First-principles data

1. Pt-Li compound Pt3Li (space group Pm-3m, No. 221): PBEsol (remark: without LO-TO splitting) highest zone-center phonon frequency 385 cm-1
2. caesium magnesium bromide (space group P6_3/mmc, No. 194): PBE (remark: without LO-TO splitting) highest zone-center phonon frequency 309 cm-1
3. Ir4InAlB4 (iridium indium aluminum boride) (space group C2/m, No. 12): PET-MAD-S 1.6 (machine-learned potential) (remark: doubtful: it relaxed to a cell whose proportions differ from the given one's by over 8%; without LO-TO splitting) highest zone-center phonon frequency 684 cm-1
4. Ge3Si2C (space group P3m1, No. 156): PET-OMat-S (machine-learned potential) (remark: without LO-TO splitting) highest zone-center phonon frequency 722 cm-1
5. elemental tin (space group P6_3/mmc, No. 194): PBE (remark: without LO-TO splitting) highest zone-center phonon frequency 179 cm-1; vs measured: Sn (β-Sn, I41/amd): highest zone-centre phonon 126.6 cm⁻¹ (Γ5 mode, zero-pressure value of fit to pressure data, Raman spectroscopy)
6. wurtzite indium monoantimonide: PBE (remark: without LO-TO splitting) highest zone-center phonon frequency 168 cm-1; vs measured: InSb (zincblende, F-43m): highest zone-centre phonon 179.6 cm⁻¹ (300 K, polarized micro-Raman)
7. Sn4Ge3Si3 (space group Imm2, No. 44): PET-OMAD-S (machine-learned potential) (remark: without LO-TO splitting) highest zone-center phonon frequency 346 cm-1
8. Th2SbN2 (space group I4/mmm, No. 139), (001) biaxial strain, ε = -3%: CHGNet 0.3.0 (machine-learned potential) (remark: without LO-TO splitting) highest zone-center phonon frequency 422 cm-1
9. WZ gallium monoarsenide: r2SCAN (remark: without LO-TO splitting) highest zone-center phonon frequency 266 cm-1; vs measured: GaAs (P63mc): highest zone-centre phonon 267 cm⁻¹ (nanostructure, Raman scattering at room temperature)
10. SnTiCaSrO6 (space group Pmmm, No. 47): rigid-ion Morse (force field) (remark: without LO-TO splitting) highest zone-center phonon frequency 824 cm-1
11. LaYAl2O6 (lanthanum yttrium aluminum oxide) (space group R32, No. 155), uniaxial [11-20] strain of +2.4%: r2SCAN+D3(BJ) (remark: without LO-TO splitting) highest zone-center phonon frequency 764 cm-1
12. AlIn2GaAs4 (aluminum indium gallium arsenide) (space group P-42m, No. 111), uniaxial [001] strain of +1.6%: r2SCAN (remark: without LO-TO splitting) highest zone-center phonon frequency 336 cm-1
13. SiGe (space group R-3m, No. 166), +3% strain along [11-20], no Poisson relaxation: GFN1-xTB (tight binding) (remark: without LO-TO splitting) highest zone-center phonon frequency 409 cm-1; vs measured: Si0.5Ge0.5 (diamond-type random alloy, Fd-3m): highest zone-centre phonon 490 cm⁻¹ (film, 300 K, Raman scattering)
14. wurtzite copper monoiodide, uniaxial [0001] strain of +3%: PBE (remark: without LO-TO splitting) highest zone-center phonon frequency 124 cm-1; vs measured: unstrained CuI (F-43m): highest zone-centre phonon 126 cm⁻¹ (300 K, inelastic neutron scattering)
15. Ge3SiC (space group R3m): PET-OMat-S (machine-learned potential) (remark: without LO-TO splitting) highest zone-center phonon frequency 628 cm-1
16. MgZnO2 (magnesium zinc oxide) (space group R-3m, No. 166), uniaxial [0001] strain of -1%: PBEsol (remark: without LO-TO splitting) highest zone-center phonon frequency 538 cm-1
17. KScAu2Al2 (space group Cm): PET-OMat-S (machine-learned potential) (remark: without LO-TO splitting) highest zone-center phonon frequency 322 cm-1
18. barium magnesium tetrafluoride (space group P4/mmm, No. 123): PBE (remark: without LO-TO splitting) highest zone-center phonon frequency 404 cm-1
19. BaCa2PbO (barium calcium lead oxide) (space group P4/mmm, No. 123): PBE (remark: without LO-TO splitting) highest zone-center phonon frequency 285 cm-1
20. Ge3Si3N8 (space group R3, No. 146): MACE-MPA-0 (machine-learned potential) (remark: without LO-TO splitting) highest zone-center phonon frequency 877 cm-1
21. GaAlNAs (space group P3m1), on the lattice of GaAlNP: PBEsol (remark: doubtful: differences from other cells or methods may come from unequal k-meshes, smearings or other settings; without LO-TO splitting) highest zone-center phonon frequency 571 cm-1
22. Mg2RbAsSe (space group I-4m2, No. 119): MACE-MPA-0 (machine-learned potential) (remark: without LO-TO splitting) highest zone-center phonon frequency 292 cm-1
23. WSSe, sheet: PBE (remark: without LO-TO splitting) highest zone-center phonon frequency 408 cm-1
24. Y2InN3 (yttrium indium nitride) (space group P-3m1, No. 164), at p = 15 GPa: PBEsol (remark: without LO-TO splitting) highest zone-center phonon frequency 609 cm-1